Computed values

NY3Zn (space group Pm-3m) by PET-MAD-S 1.6 (machine-learned potential) => lowest Γ-point phonon frequency excluding acoustic modes (imaginary reported as negative) 76.10 cm⁻¹
rock-salt CdS (space group Fm-3m) by r²SCAN => average volume per atom 20.3 Å³ per atom; vs experiment: CdS (F-43m): volume = 24.81 Å³/atom (diffraction)
BaCu2 (space group Fd-3m) by r²SCAN => formation enthalpy 0.19 eV per atom
MgS3Se3Zn5 (space group P3m1) by LDA => average volume per atom 20.9 Å³ per atom
BCl2KO3Zn2 (space group R32) by MS-B86bl => formation enthalpy -1.76 eV per atom
Cs3Ag2Cl2Br3 (space group I4/mmm), +1% uniaxial strain along [110] by CHGNet 0.3.0 (machine-learned potential) => average volume per atom 39.2 Å³ per atom
Hf2NbSe6 (space group R-3) by r²SCAN+D3(BJ) => lowest Γ-point phonon frequency excluding acoustic modes (imaginary reported as negative) 67.70 cm⁻¹
Ca2Cu4Te3Se (space group Cm), at 6 GPa by HSE06 => unit cell dimension a 15.76 Å, lattice parameter b 4.201 Å, lattice parameter c 7.268 Å, density 6.252 g/cc, mean NN distance 2.587 Å, minimum first-shell distance around Cu 2.447 Å
Al3As2Sb (space group I-4m2) by PET-OMat-S (machine-learned potential) => Voigt–Reuss–Hill shear modulus 34.39 GPa, aggregate Young's modulus Y (VRH) 86.66 GPa, elastic constant C11 113.2 GPa, elastic constant C12 23.44 GPa, elastic constant C13 44.34 GPa, elastic constant C33 90.59 GPa
SbSc4Te4 (space group C2/m) by r²SCAN+D3(BJ)-ATM => average volume per atom 27.5 Å³ per atom
Al2GdPt5 (space group I4/mmm) by HSE06 => average volume per atom 15.9 Å³ per atom
ZnAl2O4 spinel (space group Fd-3m), -0.5% biaxial strain in the (001) plane by PBEsol => lowest Γ-point phonon frequency excluding acoustic modes (imaginary reported as negative) 189.4 cm⁻¹, mean phonon thermal conductivity κph at a temperature of 300 K 29.97 W/(m K), lattice contribution to the thermal conductivity normal to the c axis at 300 K 29.85 W/(m K), lattice thermal conductivity κL along c at 300 K 30.22 W/(m K), isotropic average of the lattice thermal conductivity tensor at 300 K in the absence of isotopic disorder 30.83 W/(m K); vs experiment: unstrained ZnAl2O4 (Fd-3m): thermal conductivity = 27.3 W/(m K) (ceramic, 97.0% dense, xenon flash)
Hg3Se2Te3Zn2 (space group Imm2) by r²SCAN (remark: doubtful: two programs disagree under PBEsol) => lattice parameter c 31.20 Å
Se3SiZn (space group R-3) by r²SCAN+rVV10 => calculated Eg 1.23 eV
Ag2ZnSiS4 (space group Pmn21), -1% biaxial strain in the (001) plane by PBEsol => average volume per atom 19.9 Å³ per atom
Br6Na2Te (space group Fm-3m) by HSE06@PBE => calculated Eg 2.43 eV